Computed values

intermetallic Ti2V3W (space group R-3m, no. 166) was studied in DFT (PBEsol), where its V/N equals 15.0 A^3/atom.

Within DFT (PBEsol), Sr4SiGe3F4 (space group Pm, no. 6) is found to have a V/N of 20.3 A^3/atom.

Within MACE-MPA-0 (machine-learned potential), NbMn4P2 (niobium manganese phosphide) (space group P42/mnm, no. 136) is found to have a V/N of 11.8 A^3/atom.

intermetallic Mo4Pd7Pt (space group C2, no. 5) was studied in EAM (force field), where its V/N equals 15.7 A^3/atom.

Within PET-MAD-S 1.6 (machine-learned potential), LaAuGe (space group P-6m2) is found to have a V/N of 23.8 A^3/atom. In the lab, LaAuGe (P63mc) shows a volume of 23.45 Å³/atom (diffraction).

Within DFT (PBEsol), Be8S7O (space group Imm2, no. 44) is found to have a V/N of 13.7 A^3/atom.

Within r2SCAN meta-GGA, intermetallic Ir2RhAl4 (space group P2/m, no. 10) is found to have a V/N of 14.7 A^3/atom.

Within rVV10, As2SeSBr2 (space group Pm, no. 6) is found to have a V/N of 26.6 A^3/atom.

intermetallic LaPdPb (space group P-62m, no. 189) was studied in SevenNet-l3i5 (machine-learned potential), where its V/N equals 25.4 A^3/atom.

Within SevenNet-0 (machine-learned potential), CrTi2TaN4 (space group P2/m) is found to have a V/N of 9.8 A^3/atom.

Within r2SCAN meta-GGA, TiVMoCo (space group F-43m) is found to have a V/N of 13.5 A^3/atom.

Within DFT (PBEsol), intermetallic Li4SrBi2 (space group R-3m, no. 166) is found to have a V/N of 23.8 A^3/atom.